Rb5Li6B11O22 [C2] by revPBE -> V/N 13.4 Å³/atom [lab value: volume 12.34 Å³/atom (153 K, diffraction)]
cubic Laves phase ZrFe2 by r2SCAN+D3 -> aggregate shear modulus 87.4 GPa, isotropic Young's modulus 217 GPa, polycrystalline Poisson's ratio ν 0.241, elastic stiffness c11 238 GPa, elastic stiffness c12 90.1 GPa, elastic stiffness c13 90.1 GPa [lab value: shear modulus 75.6 GPa (longitudinal and transverse sound velocities), Young's modulus 186 GPa (polycrystal, sound velocities), Poisson's ratio 0.26 (polycrystal, derived from the sound-velocity E and G of Okada et al.)]